| formula | symmetry | case | theory | remark | result | measured |
|---|---|---|---|---|---|---|
| TiSi | Cmmm | (100) surface, 7.3 Å film | PET-OMAD-S (machine-learned potential) | - | surface energy 1.65 J/m2 | - |
| NiO8ICl | R3 | sheet, 2 layers | PBE0 | doubtful | electron affinity 6.26 eV | - |
| spinel MgAl$_2$S$_4$ | - | - | GGA-PBE | - | static dielectric constant 10.7 | - |
| delafossite CuInO2 | R-3m | - | PET-OMAD-S (machine-learned potential) | - | volume 13.7 Å³/atom | volume = 13.60 Å³/atom (diffraction) |
| Ti$_2$SiGe | C2/m, #12 | arsenic substituting for silicon (As$_\text{Si}$), doped with 20% arsenic | optB86b-vdW | - | density of states within about 0.4 eV of the Fermi level 0.610 states/eV per atom | - |
| Mg$_2$Mn$_3$O$_8$ | C2/m, #12 | - | r²SCAN | - | density 4.338 g/cm³; mean distance to the nearest neighbour 1.901 Å; lattice constant a 10.11 Å; lattice constant b 5.678 Å; lattice constant c 4.809 Å; β of the conventional cell 108.9 ° | - |
| ZrTaIr2Si2 | Pmn21 | neutral Zr-on-Si antisite (next to 4 Ir, 2 Ta and 3 Zr), 24-atom cell | GGA-PBEsol | - | mean outward shift of the defect site's first shell of neighbours 0.108 Å; largest shift of a host atom 0.209 Å | - |
| CdZnNBr | R3m, #160 | (11$\bar{2}$0) facet, film thickness 3.5 Å | revPBE+D3(BJ) | - | calculated band gap 0.45 eV | - |
| FeCoNi$_2$ | P4mm, #99 | (110) facet, film thickness 3.5 Å | GGA-PBEsol | - | surface energy 2.67 J/m2 | - |
| rhombohedral Bi$_2$Te$_3$ | - | nanosheet, 1-layer | HSE06@PBE | - | calculated smallest direct gap 1.681 eV | bulk Bi2Te3 (R-3m): smallest direct gap = 0.18 eV |
| BiTaS$_4$ | P$\bar{6}$m2, #187 | germanium substituting for bismuth (Ge$_\text{Bi}$), on 1 of 4 sublattice sites | optB88-vdW | - | density of states within about 0.4 eV of the Fermi level 0.596 states/eV per atom | - |
| Fe$_6$AsP$_2$ | P$\bar{6}$, #174 | - | GGA-PBE | - | net magnetic moment 1.02 μB/atom | - |
| Ge$_3$Si$_3$N$_8$ | P$\bar{6}$, #174 | neutral nitrogen vacancy (V$_\text{N}$) (next to 3 Si), 28-atom host supercell, chemical potentials taken from the elemental phases | r²SCAN | doubtful: it includes the strain energy of another functional's geometry | formation energy 6.24 eV | - |
| Pt6CoNiGe4Si4 | Cm | - | GGA-PBE | - | density 11.51 g/cm³; mean distance to the nearest neighbour 2.411 Å; lattice constant a 11.19 Å; lattice constant b 7.208 Å; lattice constant c 8.234 Å; β of the conventional cell 132.7 ° | - |
| RuCuAl$_2$ | P4/mmm, #123 | (110) facet, film thickness 8.7 Å | GGA-PBE | - | mean distance to the nearest neighbour 2.558 Å; distance between the film's outermost nuclei 6.681 Å; shortest distance between two atoms 2.501 Å | - |
| ScSbSe$_2$Te | R3m, #160 | nanosheet, 1-layer | r²SCAN | doubtful | ionization energy 5.91 eV | - |
| SnSi$_7$ | P3m1, #156 | neutral tin vacancy (V$_\text{Sn}$), in the silicon-rich limit, using a cell of 32 atoms | r²SCAN | doubtful: it includes the strain energy of another functional's geometry | formation energy 3.10 eV | - |
| Y2HfO5 | Cmcm | - | GGA-PBEsol | - | calculated smallest direct gap 4.321 eV | - |
| Ge$_3$Si | P$\bar{4}$m2, #115 | neutral silicon vacancy (V$_\text{Si}$), 32-site supercell | GGA-PBEsol | doubtful | net spin moment of the cell 0.367 μB; largest spin moment on one atom 0.012 μB | - |
| Ni$_2$AuSn | Cmcm, #63 | (001) facet, film thickness 4.3 Å | GGA-PBEsol | - | surface energy 1.23 J/m2 | - |
| chalcopyrite ZnSnAs$_2$ | I$\bar{4}$2d, #122 | (110) facet, film thickness 8.3 Å | GGA-PBE | - | calculated band gap 0.45 eV | bulk ZnSnAs2 (I-42d): band gap = 0.75 eV |
| L11 PtCu | R-3m | - | GGA-PBE | doubtful | density of states within about 0.2 eV of the Fermi level 0.438 states/eV per atom | - |
| TaMoN2 | - | (10-10) film, about 7 Å thick | GGA-PBEsol | - | density of states within about 0.2 eV of the Fermi level 0.443 states/eV per atom | - |
| TaNbWSe$_4$S$_2$ | Cm, #8 | nanosheet, 1-layer | LDA | - | calculated smallest direct gap 0.288 eV | - |
| Ga2TeSe | P3m1 | sheet, 1 layer | HSE06@PBE | doubtful | electron affinity 3.90 eV | - |
| GaN | Cmc2$_1$, #36 | -1.5% biaxial strain in the (11$\bar{2}$0) plane | GGA-PBEsol | - | lattice constant a 3.216 Å; lattice constant b 5.430 Å; lattice constant c 5.108 Å | - |
| K$_2$NaCl$_3$ | P$\bar{3}$m1, #164 | neutral sodium vacancy (V$_\text{Na}$), biaxially strained by -1.2% in the (0001) plane ({111} in cubic notation), cell of 24 atoms | PBE+D3(BJ) | - | net spin moment of the cell 0.999 μB; largest spin moment on one atom 0.064 μB | - |
| TiPdSi$_2$ | Pmn2$_1$, #31 | - | GGA-PBEsol | - | lattice constant a 3.907 Å; lattice constant b 5.732 Å; lattice constant c 5.042 Å; density 6.191 g/cm³; mean distance to the nearest neighbour 2.529 Å; shortest distance between two atoms 2.509 Å | - |
| trirutile-type Li$_2$TiF$_6$ | - | iron substituting for titanium (Fe$_\text{Ti}$), on 1 of 4 sublattice sites | GGA-PBE | - | net spin moment of the cell 4 μB; largest spin moment on one atom 3.012 μB | - |
| Al$_5$GaN$_6$ | P31m, #157 | - | SevenNet-l3i5+D3(BJ) (machine-learned potential) | - | elastic constant C44 103.8 GPa; Poisson's ratio (Hill average) 0.264; Vickers hardness (empirical estimate) 16.95 GPa; longitudinal speed of sound in a polycrystal 9.626 km/s; transverse speed of sound in a polycrystal 5.452 km/s; elastic Debye temperature 822.3 K | - |
| GaAlN$_2$ | Pmc2$_1$, #26 | (010) facet, film thickness 10.9 Å | GGA-PBE | doubtful: it includes the strain energy of another functional's geometry | surface energy 1.82 J/m2 | - |
| LaAu3 | - | (0001) film, about 7 Å thick | GGA-PBEsol | - | density of states within about 0.2 eV of the Fermi level 0.342 states/eV per atom | - |